Computed values

Within HSE06+D3, a nanosheet of WMgO$_{4}$ (C2/c, monoclinic) (2 layers) is found to have a computed E$_{g}$ (direct) of 5.636 eV. In experiments on bulk WMgO4 (wolframite, monoclinic, P2/c), the band gap is 4.06 eV.
Within rVV10, a nanosheet of GaSF (P3m1, trigonal) (1 layer) is found to have a computed E$_{g}$ (direct) of 3.122 eV.
Within HISS+SOC, RhKSe$_{2}$ (P$\bar{3}$m1, trigonal) is found to have a computed E$_{g}$ (direct) of 2.495 eV and a m$_{h}$* (harmonic average over directions) of 0.779 mₑ.
Within hybrid DFT (HSE06), the (010) surface of Ga$_{3}$NP$_{2}$ (Imm2, orthorhombic) (5.5 Å film) is found to have a computed E$_{g}$ (direct) of 1.364 eV.